Simulation summary

formula	space group	system	expt.	functional	atomic volume [A^3/atom]
BaAu₂Pb₂	P2₁/m, monoclinic	-	-	PBEsol	27.6
Ga4NP3	P3m1	+2% uniaxial strain along [1-100]	-	MACE-MPA-0 (machine-learned potential)	18.7
wolframite-type MgWO₄	-	under biaxial strain of +0.5% in the (001) plane	unstrained MgWO4 (P2/c): volume 10.98 Å³/atom (diffraction)	r2SCAN+rVV10	10.9
RbPbRhF₆	F4̄3m, cubic	-	-	LDA	13.7
La2Rh4CoAs3	P-4m2	-	-	MACE-MPA-0 (machine-learned potential)	18.3
Ca₄Ti₃O₁₀	I4/mmm, tetragonal	5 GPa	-	HSE06	11.5
UIrSi	Pnma, orthorhombic	under biaxial strain of +1% in the (001) plane	-	MACE-MPA-0 (machine-learned potential)	18.1
Hf3Zr2VN6	P3m1	-	-	HISS	11.2